LDA gives a nanosheet of ZnSn₂O₃ a theoretical band gap of 2.02 eV.
PBEsol gives TiIn₃O₆ in R3, rhombohedral a DOS near E_F (about ±0.2 eV) of 0.320 states/eV per atom, a near-E_F spin polarization of 38.66 %, a Hill shear modulus of 54.50 GPa, an E_VRH of 146.1 GPa, a single-crystal elastic constant C11 of 269.1 GPa and a single-crystal elastic constant C12 of 151.1 GPa.
When CdZn3O4 (alloy, P63mc) is measured, the band gap is 2.46 eV (film, near-band-edge luminescence). HSE06 gives CdZn₃O₄ in Pm, monoclinic (+1.5% equibiaxial strain in (001)) a theoretical lowest direct band-gap energy E_dir of 1.824 eV.
revPBE+D3(BJ) predicts that SiS₂ in P2₁/c, monoclinic ((100) biaxial strain, ε_∥ = +1.5%, ε_⊥ = 0) has a total energy per atom referenced to zero strain of 2.671 meV per atom and a mean in-plane stress (negative in compression) of 1.284 GPa.
r2SCAN predicts that BaYCu₂O₅ in P4/mmm, tetragonal (-2.25% equibiaxial strain in (001)) has a unit-cell edge length a of 3.775 Å, a unit-cell edge length c of 7.619 Å, a mass per unit volume of 6.627 g cm⁻³, a ⟨d_NN⟩ of 2.065 Å, a distance from copper to the closest atom in its first coordination shell of 1.920 Å and a largest Cu–ligand distance in the first coordination shell of 2.034 Å.
Experiment gives unstrained ZnO (P63mc) a band gap of 3.2 eV (300 K). WC gives B1 ZnO (ε = +2% along [110], all other strain components zero) a theoretical lowest direct band-gap energy E_dir of 1.984 eV.
PBE gives Cu₂H₂OS in Pm, monoclinic (uniaxially strained by -0.8% along [010]) a mean lateral strain ε_lat of 0.389 %.
HSE06@PBE predicts that In₂AlP₂As in P3m1, trigonal (+1.5% equibiaxial strain in (0001)) has a theoretical band gap of 1.31 eV.
LDA gives CuAlBr₄ in C2/m, monoclinic an effective mass of electrons of 0.71 m_e.
PBEsol predicts that Si₂GeC in Cm, monoclinic has a mean atomic volume of 15.0 Å^3/atom.
PBE predicts that Hf₃Ge₃N₈ in R3, rhombohedral has a mean atomic volume of 13.7 Å^3/atom.
GW (G₀W₀@PBE) predicts that WSTe in R3m has a theoretical band gap of 0.78 eV.